tetragonal Li$_{2}$MoO$_{4}$ (I-42m) | PBE | volume: 14.0 Å³ per atom [observed: Li2MoO4 (R-3): volume = 13.49 Å³/atom (150 K, diffraction)]